DFT results

At the optB86b-vdW level, RhAuAg4 (No. 47) (remark: doubtful: it includes the strain energy of another functional's geometry) shows a formation energy from the elements of 0.1 eV atom⁻¹.

At the DFT-r2SCAN level, K4NaLi3S2Se2 (Fmm2) shows an average volume per atom of 24 Å^3/atom.

According to DFT-r2SCAN, LiAgGa2S4 (No. 121) has an average volume per atom of 21 Å^3/atom.

According to DFT-r2SCAN, Cu2GeS3 (Imm2) (-1.2% uniaxial strain along [001]) (remark: without LO-TO splitting) has a maximum zone-center phonon frequency (no LO-TO splitting) of 397 cm-1.

According to DFT-PBEsol, Pd7Hg (No. 225) (remark: without LO-TO splitting) has a maximum zone-center phonon frequency (no LO-TO splitting) of 222 cm-1.

At the DFT (LDA) level, Cd2SnO4 (C2/m) shows a calculated band gap of 0.5 eV.

At the DFT-PBEsol level, LiZrSe2 (No. 164) (uniaxially strained by -1.5% along [0001]) shows an average volume per atom of 19 Å^3/atom.

According to PET-OMAD-S (machine-learned potential), ScAgSe2 (P-3m1) has an elastic stiffness coefficient c44 of 14.47 GPa, a ν_VRH of 0.362, a polycrystalline longitudinal sound velocity of 4.005 km/s, a transverse wave speed c_T in a polycrystalline solid of 1.861 km/s and an elastic Debye temperature θ_D of 226.9 K.

According to DFT-PBEsol, PtAlSn (F-43m) has a lowest zone-centre optic mode frequency (negative when imaginary) of 165.5 cm-1.

According to r2SCAN+SOC, ZrAu3 (No. 194) has a density of states within about 0.2 eV of the Fermi energy of 0.630 states/eV per atom.

According to DFT-PBEsol, Sc4HfTiIr6 (C2/m) has a bulk modulus of 195 GPa.

According to DFT-PBEsol, Cs2HgPbS4 (C2) has an elastic Debye temperature θ_D of 134.5 K.

According to PET-MAD-S 1.6 (machine-learned potential), In3Al2NAs4 (No. 160) has an elastic stiffness coefficient c44 of 28.37 GPa, a ν_VRH of 0.296, a theoretical Vickers hardness (H_v, empirical model) of 4.906 GPa, a polycrystalline longitudinal sound velocity of 4.710 km/s, a transverse wave speed c_T in a polycrystalline solid of 2.534 km/s and an elastic Debye temperature θ_D of 294.6 K.

At the PET-MAD-S 1.6+D3(BJ) (machine-learned potential) level, InAl3Se4 (No. 186) shows an average volume per atom of 26 Å^3/atom.

According to DFT-HSE06, MAX-phase Zr2InN has a lowest zone-centre optic mode frequency (negative when imaginary) of 66.59 cm-1.

According to PET-OMAD-S (machine-learned potential), SnPb3 (No. 221) has a formation energy from the elements of 0.0 eV atom⁻¹.

At the SCAN+rVV10 level, YOI (Pmmn) shows a formation energy from the elements of -3.1 eV atom⁻¹.

At the PET-OMat-S (machine-learned potential) level, ScAsS (No. 129) shows a bulk modulus of 89 GPa.

According to DFT-r2SCAN, Mg2CdZnSe4 (No. 115) (+1% (110) biaxial strain) has an average volume per atom of 26 Å^3/atom.

According to DFT-PBEsol, BaCu2In (R-3m) (on the lattice of BaPt2In) (remark: doubtful) has a c-axis Drude plasma frequency of 3.063 eV and a c-axis resistivity–mean free path product of 22.75 10⁻¹⁶ Ω m².

According to r2SCAN+D3(BJ)-ATM, CaPd3Ge (P4mm) has a density of states within about 0.2 eV of the Fermi energy of 0.244 states/eV per atom, a free-carrier plasma energy averaged over all directions of 4.499 eV, a Drude plasma frequency for light polarized in the basal plane of 4.230 eV, a c-axis Drude plasma frequency of 4.992 eV, a direction-averaged ρλ of 19.93 10⁻¹⁶ Ω m² and a (ρλ)_ab of 22.26 10⁻¹⁶ Ω m².

According to DFT-PBEsol, YSc2InN4 (No. 25) has a formation energy from the elements of -1.4 eV atom⁻¹.

According to DFT (LDA), Sc4Ag4AlIn3 (No. 44) has a calculated band gap of 0.0 eV.

At the PET-MAD-S 1.6 (machine-learned potential) level, In2GaTe3 (P-3m1) shows an elastic stiffness coefficient c44 of 22.12 GPa, a ν_VRH of 0.290, a polycrystalline longitudinal sound velocity of 3.125 km/s, a transverse wave speed c_T in a polycrystalline solid of 1.699 km/s and an elastic Debye temperature θ_D of 184.5 K.

At the DFT-PBEsol level, Si2CGe (No. 42) shows a density of states within about 0.2 eV of the Fermi energy of 0.076 states/eV per atom.

According to DFT-PBEsol, Sc4PAs3 (No. 65) (uniaxially strained by -3% along [010]) has a lowest zone-centre optic mode frequency (negative when imaginary) of 118.9 cm-1.

According to vdW-DF-cx, V2PdN (No. 194) has a density of states within about 0.2 eV of the Fermi energy of 0.639 states/eV per atom.

According to DFT-PBEsol, In2Au3Sb5 (R3m) has a density of states within about 0.2 eV of the Fermi energy of 0.594 states/eV per atom.

According to DFT-HSE06, LaPt2Sn (R-3m) (remark: doubtful: it includes the strain energy of another functional's geometry) has a formation energy from the elements of -1.1 eV atom⁻¹.

At the DFT-HSE06 level, Ag2PbTiS2Se2 (No. 5) (remark: doubtful: it relaxed to a cell whose proportions differ from the given one's by over 8%) shows a calculated minimum direct band gap of 2.086 eV.

At the DFT-r2SCAN level, In5PAs4 (No. 82) shows a lowest zone-centre optic mode frequency (negative when imaginary) of 63.10 cm-1, a direction-averaged lattice contribution to the thermal conductivity at 300 K of 28.07 W/m-K, an in-plane (⊥ c) lattice thermal conductivity at 300 K of 27.98 W/m-K, a c-axis lattice thermal conductivity at 300 K of 28.27 W/m-K and an orientation-averaged phonon thermal conductivity at 300 K for isotopically pure material of 28.13 W/m-K. In the lab, InAs0.8P0.2 (alloy, F-43m) shows a thermal conductivity of 0.15 W/(cm K) (polycrystal, 300 K, melt-grown).

According to DFT-r2SCAN, zincite (zinc oxide) (-0.8% (10-10) biaxial strain) has an average volume per atom of 12 Å^3/atom. Measurements on unstrained ZnO (P63mc) find a volume of 11.90 Å³/atom (298 K, diffraction).